Calculated properties

rhombohedral Fe-Co compound Fe4Co3 in R-3m by MACE-MPA-0 (machine-learned potential) => elastic constant C11 240.6 GPa, elastic constant C12 107.6 GPa, elastic constant C13 68.28 GPa, elastic constant C33 252.3 GPa, elastic constant C44 22.59 GPa
GaPNSb in P3m1 by LAK => density of states within about 0.2 eV of the Fermi level 0.228 states/eV per atom, mean Fermi velocity 13.09 10⁵ m/s
MoReS4 in C2/m, +1% uniaxial strain along [001] by r2SCAN+D3(BJ) => density of states within about 0.4 eV of the Fermi level 0.406 states/eV per atom, energy relative to the unstrained cell 0.794 meV/atom, uniaxial stress, positive in tension 1.424 GPa
willemite-II Si3N4 by PET-MAD-S 1.6 (machine-learned potential) => energy relative to the P63/m structure 93.16 meV/atom
trigonal Ga2AlSbAs2 in P3m1 by GGA-PBE (remark: without LO-TO splitting) => highest zone-center phonon 354 cm⁻¹
monoclinic ordered Sc0.25In0.25Al0.5N in Pm by GGA-PBE => volume 13 Å³ per atom
orthorhombic In3Na5O4 (indium sodium oxide) in Pmm2, -1% uniaxial strain parallel to [010] by revPBE => volume 20 Å³ per atom
orthorhombic BiTaO4 (bismuth tantalum oxide) in Cmmm by SevenNet-0 (machine-learned potential) => volume 15 Å³ per atom; vs experiment: BiTaO4 (Pnna): volume = 13.72 Å³/atom (diffraction)
cubic Y-Sn compound YSn3 in Fm-3m, at 2 gigapascals by PET-OMat-S (machine-learned potential) => volume 27 Å³ per atom
tetragonal ordered InP0.5As0.5 in P-4m2, ε_biax = +2% in the (001) plane by r²SCAN => computed smallest direct gap 0.542 eV
orthorhombic Sr2LuFeO5 (strontium lutetium iron oxide) in Ima2 by PBE+U => formation energy -3.0 eV per atom
BaHfInGe2 in Cmmm by PW91 (remark: doubtful: it includes the strain energy of another functional's geometry) => formation energy -0.3 eV per atom
VO2 in Pnma by PW91 => magnetic moment 0.3 μB per atom
KAlTe2 in I4/mcm, +1% biaxial strain in the (001) plane by BLYP+D3 => energy relative to the unstrained cell 1.031 meV/atom, mean in-plane stress, positive in tension 0.452 GPa
orthorhombic Cu-Ni-Al compound CuNiAl in Pmmm by PET-OMat-S (machine-learned potential) => bulk modulus 114 GPa
rhombohedral MgGeSn2O6 in R3 by DFT-LDA (remark: doubtful: it includes the strain energy of another functional's geometry) => formation energy -2.0 eV per atom